C2H6AuO2PS2 (P-1): calculated and measured properties

Volume
- calculated, r2SCAN+rVV10: 12.74 Å³/atom
- experiment: 13.46 Å³/atom (193 K, diffraction)